Calculated properties

[evGW0@PBEsol] platinum disulfide (PtS2) in R-3m, no. 166, under an applied pressure of 2 GPa: calculated band gap Eg = 1.92 eV [experiment: PtS2 (P-3m1) at ambient pressure: band gap 0.95 eV]
[sX-LDA] ordered Cs0.5Li0.5O in C2/c, no. 15: calculated band gap Eg = 4.02 eV
[HSE06+D3] orthorhombic silicon disulfide, -4.5% (010) biaxial strain: calculated band gap Eg = 3.87 eV
[HSE06] CuNiRhRu in Cmm2, no. 35: calculated band gap Eg = 0.00 eV
[GGA-PBEsol] Ni3AgSn2Sb in Cm, -3% biaxial strain in the (100) plane: calculated band gap Eg = 0.00 eV
[r²SCAN] Al4B2N2As3P in P1: calculated band gap Eg = 0.50 eV
[r²SCAN] InCu3Ag in P-1, no. 2: calculated band gap Eg = 0.00 eV
[rev-vdW-DF2] Al3B3N4As2 in P3m1, no. 156, -1% (0001) biaxial strain: calculated band gap Eg = 0.00 eV
[r2SCAN+rVV10] Ni2PdLu3 in P4/mmm, no. 123, +1% (100) biaxial strain: calculated band gap Eg = 0.00 eV
[HSE06+D3(BJ)] GaSeBr7 in Pc, no. 7, -1% [100] uniaxial strain: calculated band gap Eg = 3.14 eV
[HSE06] Ta3LaO9 in Pnma, no. 62: calculated band gap Eg = 4.33 eV [experiment: Ta3LaO9 (perovskite): band gap 3.87 eV]
[HSE06] ordered InSnSb0.25P0.75 in P-43m, no. 215: calculated band gap Eg = 0.00 eV
[r²SCAN] MnSrCl4 in P2/m, no. 10, constrained to the CaMnCl4 lattice: calculated band gap Eg = 3.09 eV
[M06-SX] Be4CdS3Te2 in Imm2, no. 44: calculated band gap Eg = 1.66 eV
[HSE06] barium molybdate (BaMoO4) in I41/a, no. 88, under an applied pressure of 16 GPa: calculated band gap Eg = 5.60 eV [experiment: BaMoO4 (scheelite, I41/a) at ambient pressure: optical gap 4.3 eV (powder, solid-state synthesis at 900 C, crystallite size 154 nm, UV-Vis absorption)]
[r²SCAN] Bi2Sr2O7 in Imma, no. 74 (remark: doubtful): calculated band gap Eg = 0.73 eV
[v2-sregTM] Sn3GaIn2Ag2 in C222, no. 21, +1% (100) biaxial strain: calculated band gap Eg = 0.00 eV
[OFR2] Sc6ZnS2 in P-62m: calculated band gap Eg = 0.00 eV
[rVV10] SiBi4Se7 in P-3m1, no. 164, -1.5% (0001) biaxial strain: calculated band gap Eg = 0.28 eV
[PBE0] MgAg2SiS4 in Pmn21, no. 31, constrained to the Ag2CdSiS4 lattice: calculated band gap Eg = 3.46 eV
[GFN1-xTB (tight binding)] B4P3As in P3m1, +2.4% shear strain between [11-20] and [1-100]: calculated band gap Eg = 2.20 eV
[GGA-PBEsol] Sc2BaTe4O12 in P-1, no. 2, uniaxial strain ∥ [100]: -3.6%, transverse dimensions constant: calculated band gap Eg = 3.19 eV
[HSE06] InCd2NaS4 in Pmm2, no. 25: calculated band gap Eg = 1.69 eV
[PBEsol+DMFT] Ni5Pd2Fe2 in C2/m, no. 12, -1.5% (010) biaxial strain: calculated band gap Eg = 0.00 eV
[mBJ] α-calcium fluoride, -0.5% [111] uniaxial strain: calculated band gap Eg = 10.23 eV [experiment: unstrained CaF2 (Fm-3m): optical gap 11.11 eV (single crystal, synchrotron normal-incidence reflectance)]
[GGA-PBEsol] FeCoPd4Pt10 in C2/m: calculated band gap Eg = 0.00 eV
[BLYP] ZrAg2Ca2Se4S in Cm, no. 8, constrained to the Sr2Ag2ZrSe4S lattice: calculated band gap Eg = 0.59 eV
[HSE06] plutonium monoantimonide (PuSb) in Fm-3m, no. 225, +0.75% (001) biaxial strain: calculated band gap Eg = 0.00 eV
[HISS] Mo5Ge3 in I4/mcm, +2.25% shear strain between [100] and [001]: calculated band gap Eg = 0.00 eV [experiment: unstrained Mo5Ge3 (I4/mcm): band gap 0 eV (metallic, no gap)]
[LDA] C18H10Cl2O2Se2 in P-1, at 4 GPa: calculated band gap Eg = 0.90 eV
[GGA-PBEsol] NbTlBa2O6 in R-3, no. 148: calculated band gap Eg = 2.26 eV
[DD-r2SCANH] carbonyl sulfide (COS) in R3m, no. 160, under an applied pressure of 3 GPa: calculated band gap Eg = 7.33 eV